Task: estimate the r2SCAN result for rhombohedral LaBN<sub>2</sub> (R-3c, rhombohedral).
Answer: volume 13 Å³ per atom
Experimentally, LaBN2 (P-1) has a volume of 12.64 Å³/atom (diffraction).

Task: estimate the r2SCAN result for Zr3BeB5 (Amm2).
Answer: volume 11 Å³ per atom

Task: estimate the r2SCAN result for tetragonal protactinium hafnium nitride PaHfN<sub>2</sub> (P4/mmm, tetragonal).
Answer: volume 13 Å³ per atom

Task: estimate the r2SCAN result for orthorhombic Sc<sub>2</sub>TiV<sub>5</sub>Mo<sub>4</sub>B<sub>8</sub>C<sub>4</sub> (Cmmm, orthorhombic).
Answer: volume 10 Å³ per atom

Task: estimate the r2SCAN result for monoclinic HfO(OH)<sub>2</sub> (P2<sub>1</sub>/c, monoclinic).
Answer: volume 9 Å³ per atom

Q: What does PBEsol give for orthorhombic intermetallic TaCrBe (Imma, orthorhombic)?
A: The volume is 12 Å³ per atom.

Q: What does r2SCAN give for Hf5ZrTi3 (P63/mcm)?
A: The volume is 21 Å³ per atom.

Q: What does r2SCAN give for orthorhombic scandium rhodium silicide ScRh<sub>4</sub>Si<sub>2</sub> (Pnma, orthorhombic)?
A: The volume is 14 Å³ per atom.

Q: What does r2SCAN+rVV10 give for PbCd7Te8 (F-43m)?
A: The volume is 36 Å³ per atom.

Q: What does r2SCAN give for cubic yttrium ruthenium arsenide Y<sub>4</sub>RuAs<sub>3</sub> (Pm-3m, cubic)?
A: The volume is 24 Å³ per atom.

Q: What does PBEsol give for trigonal intermetallic NiCuAl<sub>3</sub> (P3m1, trigonal)?
A: The volume is 14 Å³ per atom.

Task: estimate the r2SCAN result for tetragonal iron cobalt boride Fe<sub>5</sub>Co<sub>2</sub>B<sub>2</sub> (I4<sub>1</sub>/amd, tetragonal).
Answer: volume 10 Å³ per atom

Task: estimate the r2SCAN result for monoclinic zinc gallium titanium nitride ZnGaTiN<sub>3</sub> (Cc, monoclinic).
Answer: volume 12 Å³ per atom

Task: estimate the r2SCAN result for cubic intermetallic V<sub>3</sub>Cr (Fm-3m, cubic) (without spin polarization).
Answer: volume 13 Å³ per atom

Task: estimate the r2SCAN result for Sc2AlO (P63/mmc).
Answer: volume 16 Å³ per atom

Task: estimate the r2SCAN result for orthorhombic tungsten oxide W<sub>5</sub>O<sub>12</sub> (Aem2, orthorhombic).
Answer: volume 12 Å³ per atom

Task: estimate the r2SCAN+rVV10 result for NaB7C2 (P4/mmm).
Answer: volume 10 Å³ per atom